Calculated properties

Within HSE06@PBE, SrBiO$_{2}$I (Cmcm, orthorhombic) (-1% uniaxial strain along [100]) is found to have a theoretical direct band gap of 4.268 eV.

Within r2SCAN, PbSnSTe (P4/mmm) (at 3 GPa) is found to have a cell parameter a of 4.334 Å, a c lattice constant of 6.076 Å, a crystallographic density D$_{x}$ of 7.066 g/cm^3, an average nearest-neighbour interatomic distance of 3.038 Å, a minimum distance from Sn to its nearest neighbors of 3.038 Å and a maximum first-shell Sn–neighbour separation r$_{max}$ of 3.065 Å.

Within PET-OMat-S (machine-learned potential), AuScO$_{2}$ (P6$_{3}$/mmc, hexagonal) (+1.5% biaxial strain in the (0001) plane) is found to have a V/N of 14.5 A^3/atom.

Within HSE06, a 2D sheet of HfVS$_{3}$Se is found to have a net magnetic moment μ of 0.19 μ_B/atom.

Within PBEsol, LiO3Cl (P21/m) is found to have an average distance from the Li site to its 9 nearest neighbors of 2.549 Å.

TaW7 (C2/m) (-2.25% biaxial strain in the (001) plane) was studied in PBE, where its density of states N(E) averaged over approximately E$_{F}$ ± 0.2 eV equals 0.390 states/eV per atom, its strain-induced change in total energy equals 26.20 meV/atom and its average in-plane normal stress (+ tensile, − compressive) equals -11.69 GPa.

Within PBEsol, KBe2BO3F2 (R32) (-1.6% uniaxial strain along [11-20]) is found to have a c lattice constant of 18.94 Å, a crystallographic density D$_{x}$ of 2.408 g/cm^3, an average nearest-neighbour interatomic distance of 1.594 Å, a minimum distance from B to its nearest neighbors of 1.369 Å, a maximum first-shell B–neighbour separation r$_{max}$ of 1.372 Å and a mean ε$_{trans}$ of 0.587 %. Experimentally, unstrained KBe2BO3F2 (R32) has a = 4.427, c = 18.744 Å and a density of 2.41 g/cm³ (single crystal).

Within PET-OMat-S (machine-learned potential), In$_{2}$Ga$_{3}$AlAs$_{6}$ (Cm, monoclinic) (+1% uniaxial strain along [100]) is found to have a V/N of 25.8 A^3/atom.

Within rev-vdW-DF2, MoReSe$_{4}$ (P-6m2, hexagonal) is found to have a density of states N(E) averaged over approximately E$_{F}$ ± 0.2 eV of 0.589 states/eV per atom, a spin polarisation in the vicinity of the Fermi level of 10.12 % and a highest spin moment of any atom of 0.304 μB.

Within MACE-MPA-0 (machine-learned potential), ZrTe$_{2}$ (P-3m1, trigonal) (remark: doubtful: it includes the strain energy of another functional's geometry) is found to have a formation energy per atom of -0.88 eV per atom. Measurements on it find a formation enthalpy of -294.1 kJ/mol (powder, 298.15 K, fluorine combustion calorimetry).

CuZnVO$_{4}$ (P4$_{1}$22, tetragonal) was studied in PBE+U, where its formation energy per atom equals -1.78 eV per atom.

GeScBiTe$_{4}$ (Cmme, orthorhombic) was studied in r2SCAN, where its energy relative to the I-4m2 ordering equals -6.116 meV/atom.

YGaAl2N4 (P3m1) was studied in revPBE, where its theoretical band gap equals 2.12 eV.

CrPCl (P-6m2, hexagonal) (at 6 GPa) was studied in LDA, where its V/N equals 15.8 A^3/atom.

Pb2HfNbO6 (R3m) was studied in vdW-DF-cx, where its density of states N(E) averaged over approximately E$_{F}$ ± 0.2 eV equals 0.404 states/eV per atom.

Within PET-MAD-S 1.6 (machine-learned potential), GeSiAs$_{2}$O (Cc, monoclinic) (-1.2% biaxial strain in the (100) plane) is found to have a strain-induced change in total energy of 1.086 meV/atom and an average in-plane normal stress (+ tensile, − compressive) of -0.683 GPa.

Within PET-OMat-S (machine-learned potential), CoTi$_{2}$Al (R3m, rhombohedral) (remark: without LO-TO splitting) is found to have an ω$_{max}$(Γ) of 286 1/cm.

Within PBEsol, TiRuIrAl (P4mm, tetragonal) (+1% uniaxial strain along [110]) (remark: without LO-TO splitting) is found to have an ω$_{max}$(Γ) of 408 1/cm.

ScIn$_{2}$Ga$_{3}$N$_{6}$ (P31m, trigonal) was studied in MACE-MPA-0 (machine-learned potential), where its elastic tensor component C$_{44}$ equals 42.52 GPa, its VRH Poisson's ratio equals 0.293, its v$_{L}$ (polycrystal) equals 5.645 km/s, its speed of sound (shear waves, polycrystal) equals 3.053 km/s and its θ$_{D}$ from elastic constants equals 425.4 K.

Within PBEsol, TiTaO4 (Cmc21) (at 5 GPa) is found to have a density of states N(E) averaged over approximately E$_{F}$ ± 0.4 eV of 0.394 states/eV per atom, a spin polarisation in the vicinity of the Fermi level of 60.34 % and a highest spin moment of any atom of 0.810 μB.

Within MACE-MPA-0 (machine-learned potential), Mn$_{2}$Rh$_{3}$Ni$_{3}$ (P-4m2, tetragonal) is found to have a V/N of 12.9 A^3/atom.

KLaSn$_{2}$Se$_{6}$ (P4/mmm, tetragonal) was studied in PBE (remark: doubtful: it includes the strain energy of another functional's geometry), where its formation energy per atom equals -0.76 eV per atom.

zinc-blende InSb (F-43m) was studied in PET-MAD-S 1.6+D3(BJ) (machine-learned potential), where its Hill shear modulus equals 21.20 GPa, its Hill Young's modulus E$_{H}$ equals 55.04 GPa, its elastic tensor component C$_{11}$ equals 63.15 GPa, its elastic tensor component C$_{12}$ equals 36.50 GPa, its elastic tensor component C$_{44}$ equals 28.95 GPa and its VRH Poisson's ratio equals 0.298. Experiment gives it a shear modulus of 23 GPa (isotropic average), a Young's modulus of 61.9 GPa (zincblende, isotropic polycrystal average), a C11 of 66.08 GPa, a C12 of 35.6 GPa (zincblende), a C44 of 30.2 GPa (cubic ZnS structure) and a Poisson's ratio of 0.27 (sphalerite).

A 2D sheet of YOCl was studied in HSE06@PBE, where its theoretical direct band gap equals 6.706 eV.

Sn$_{2}$GeSi$_{3}$N$_{8}$ (Pm, monoclinic) (+0.5% biaxial strain in the (001) plane) was studied in PBEsol, where its cell parameter a equals 8.073 Å, its b equals 3.100 Å, its c lattice constant equals 8.096 Å, its crystallographic density D$_{x}$ equals 4.735 g/cm^3, its average nearest-neighbour interatomic distance equals 1.792 Å and its minimum distance from Si to its nearest neighbors equals 1.724 Å.

Within PBEsol, GaAlSbAs (R3m, rhombohedral) (remark: without LO-TO splitting) is found to have an ω$_{max}$(Γ) of 323 1/cm.

ZrH4 (Cmcm) was studied in PBEsol, where its V/N equals 9.6 A^3/atom.

Ti$_{2}$ZrMoC$_{4}$ (C2/m, monoclinic) (+1.5% biaxial strain in the (001) plane) was studied in r2SCAN, where its density of states N(E) averaged over approximately E$_{F}$ ± 0.2 eV equals 0.335 states/eV per atom, its strain-induced change in total energy equals 8.701 meV/atom and its average in-plane normal stress (+ tensile, − compressive) equals 8.431 GPa.

Within PBEsol, hexagonal WO3 (P6/mmm) is found to have a K$_{0}$ of 186 GPa. When WO3 (P21/c) is measured, the bulk modulus is 27 GPa.

Within MEAM (force field), MnFe$_{3}$ (C2/m, monoclinic) (+2% biaxial strain in the (001) plane) is found to have a strain-induced change in total energy of 3.992 meV/atom and an average in-plane normal stress (+ tensile, − compressive) of 2.290 GPa.

Sc$_{2}$Nb$_{2}$AuCu (Cm, monoclinic) (+0.75% biaxial strain in the (001) plane) was studied in PBEsol, where its cell parameter a equals 11.22 Å, its b equals 3.031 Å, its c lattice constant equals 6.472 Å, its crystallographic density D$_{x}$ equals 8.327 g/cm^3, its average nearest-neighbour interatomic distance equals 2.719 Å and its minimum distance from Au to its nearest neighbors equals 2.774 Å.

K$_{3}$NbO$_{8}$ (I-42m, tetragonal) (+2% biaxial strain in the (110) plane, other dimensions held) was studied in PBEsol, where its average nearest-neighbour interatomic distance equals 1.838 Å, its minimum distance from O to its nearest neighbors equals 1.488 Å and its maximum first-shell O–neighbour separation r$_{max}$ equals 1.489 Å.